Calculated properties

RS-DDH gives Cs2TiSe3 (space group Cmcm) (+1% biaxial strain in the (010) plane) a theoretical band gap of 2.40 eV.
r2SCAN gives Ta3Nb2Mo (space group Cmmm) a theoretical band gap of 0.00 eV.
r2SCAN predicts that MnCo2Ge (space group Fm-3m) (-4.5% biaxial strain in the (001) plane, other dimensions held) has a theoretical band gap of 0.00 eV. In the lab, unstrained MnCo2Ge (L21 Heusler, Fm-3m) shows a band gap of 0 eV (metallic, no gap).
B3LYP+SOC predicts that ordered Cs0.5Rb0.5BrF (space group I4mm, No. 107) (4 GPa) has a theoretical band gap of 3.89 eV.
r2SCAN+rVV10 gives PbSr3Se4 (space group P4/mmm, No. 123) (-1% isotropic strain within the (001) plane) a theoretical band gap of 1.52 eV.
HSE06 predicts that Pt4MgY3Sb4 (space group P-43m, No. 215) has a theoretical band gap of 0.00 eV.
PBEsol+DMFT gives C54 TiSi2 (space group Fddd) (-1.2% uniaxial strain along [100]) a theoretical band gap of 0.00 eV. Experiment gives unstrained TiSi2 (face-centred orthorhombic, Fddd) a band gap of 0 eV (a metal, no gap).
HSE06 gives Pd3Mo (space group Pmmn, No. 59) a theoretical band gap of 0.00 eV.